Computed values

Ga3Al3Sb2N4 in Cm by DFT-PBEsol → density 5.438 g/cm3, mean nearest-neighbor separation 2.061 Å, lattice constant a 5.988 Å, cell parameter along the b axis 10.77 Å, unit-cell edge length c 5.587 Å, cell angle beta (conventional cell) 90.28 °
2H-CuAlO2 in P63/mmc by DFT-PBE → direction-averaged optical dielectric constant 5.669 [experimental value: CuAlO2 (R-3m): electronic permittivity = 3.6 (single crystal, along c, refractive index from interference fringes)]
cubic CoSe2 by SevenNet-0 (machine-learned potential) → volume per atom 16.7 Å3/atom [experimental value: volume = 16.76 Å³/atom (diffraction)]
Fe3Al in Fm-3m, at 12 GPa by MACE-MPA-0 (machine-learned potential) → volume per atom 11.3 Å3/atom